Calculated properties

At the r2SCAN+SOC level, intermetallic NbW2Al (space group I4/mmm) shows a density of states within about 0.4 eV of the Fermi level of 0.846 states/eV per atom.
According to v2-sregTM, β-iron monoboride has a density of states within about 0.4 eV of the Fermi level of 0.725 states/eV per atom, a spin polarisation near the Fermi level of -55.09 % and a largest spin moment on one atom of 1.293 μB. Experimentally, FeB (Pnma) has an ordered moment of 1.1 μB (for Fe, 4 K, magnetisation).
At the DFT (r2SCAN) level, ZrNb2VN4 (space group P2/m) (spins alternating (010) planes) shows a density of states within about 0.4 eV of the Fermi level of 0.470 states/eV per atom, a largest spin moment on one atom of 1.937 μB and an energy relative to the ferromagnetic start of 38.40 meV per V atom.
According to hybrid DFT (HSE06), ordered Ti5Ta0.5Nb0.5 (space group C2/m) ((001) biaxial strain, ε = +1.2%) has a density of states within about 0.4 eV of the Fermi level of 1.052 states/eV per atom, an energy relative to the unstrained cell of 1.706 meV/atom and a mean in-plane stress, positive in tension of 1.306 GPa.
At the HSE06+D3(BJ) level, ZrPt3TeSe7 (space group P3m1) (P = 1.5 GPa) shows a density of states within about 0.4 eV of the Fermi level of 0.182 states/eV per atom.
According to DFT-PBEsol, Pb5Ge4Si7 (space group Pm) (using the Sn5Ge4Si7 cell parameters) has a density of states within about 0.4 eV of the Fermi level of 0.292 states/eV per atom.
At the DFT (r2SCAN) level, ordered TaNi6Al0.5Ga0.5 (space group I4/mmm) shows a density of states within about 0.4 eV of the Fermi level of 0.363 states/eV per atom.
According to hybrid DFT (HSE06), intermetallic Y5ScNi2Zn4 (space group C2/m) ((001) biaxial strain, ε = +3%) has a density of states within about 0.4 eV of the Fermi level of 0.537 states/eV per atom, an energy relative to the unstrained cell of 14.50 meV/atom and a mean in-plane stress, positive in tension of 3.548 GPa.
At the DFT (r2SCAN) level, Hf4Ir3RhPt4Zn4 (space group P-43m) shows a density of states within about 0.4 eV of the Fermi level of 0.505 states/eV per atom.
At the DFT-PBEsol level, calcium ruthenium oxide (Ca4RuO6) (space group R-3c) (under uniaxial strain of -2.4% in the [0001] direction) shows a density of states within about 0.4 eV of the Fermi level of 0.267 states/eV per atom, a spin polarisation near the Fermi level of -73.89 %, a largest spin moment on one atom of 1.352 μB, an energy relative to the unstrained cell of 5.054 meV/atom and a uniaxial stress, positive in tension of -5.404 GPa.
According to hybrid DFT (HSE06), intermetallic W4ReMo3Sn4 (space group Amm2) ((100) biaxial strain, ε = -1.5%) has a density of states within about 0.4 eV of the Fermi level of 0.305 states/eV per atom, an energy relative to the unstrained cell of 10.26 meV/atom and a mean in-plane stress, positive in tension of -6.287 GPa.
According to DFT (r2SCAN), hcp Co (space group P63/mmc) (spins up-up-down-down) has a density of states within about 0.4 eV of the Fermi level of 1.031 states/eV per atom, a largest spin moment on one atom of 1.818 μB and an energy relative to the parallel start of 174.8 meV per Co atom. In experiments on Co (P63/mmc), the ordered moment is 1.71 μB (powder, for Co).
According to DFT-PBEsol, SrMn7O12 (space group Im-3) (-3% biaxial strain in the (001) plane) (remark: doubtful: two programs disagree under PBEsol) has a density of states within about 0.4 eV of the Fermi level of 0.427 states/eV per atom.
At the DFT-PBEsol level, tin (Sn) (space group Cmcm) shows a density of states within about 0.4 eV of the Fermi level of 0.499 states/eV per atom.
At the DFT (r2SCAN) level, intermetallic In7Pb5 (space group Pmm2) ((001) plane strained biaxially by +2.25%, remaining dimensions unchanged) shows a density of states within about 0.4 eV of the Fermi level of 0.466 states/eV per atom and a mean in-plane stress, positive in tension of 1.845 GPa.
According to vdW-DF3-opt2, Ta2NbMo3 (space group P4/mmm) has a density of states within about 0.4 eV of the Fermi level of 0.755 states/eV per atom.